{"formula": "LaCeCu2Si2", "sg": "P-6m2", "xc": "HSE12s", "magnetic moment [μB per atom]": 0.17}
{"formula": "anhydrous copper nitroprusside (FeCuC₅N₆O)", "case": "+0.8% biaxial strain in the (110) plane", "xc": "MS1", "magnetic moment [μB per atom]": 0.07}
{"formula": "Sr2PbO4", "sg": "P21/c", "case": "on the lattice of Sr2GeO4", "experiment": "unstrained Sr2PbO4 (orthorhombic Pbam): band gap = 1.75 eV (powder, 300 K, UV-Vis diffuse reflectance)", "xc": "HSE06", "theoretical band gap [eV]": 3.48}
{"formula": "TiMn₄In", "sg": "F4̄3m", "xc": "HSE06", "remark": "doubtful", "magnetic moment [μB per atom]": 2.32}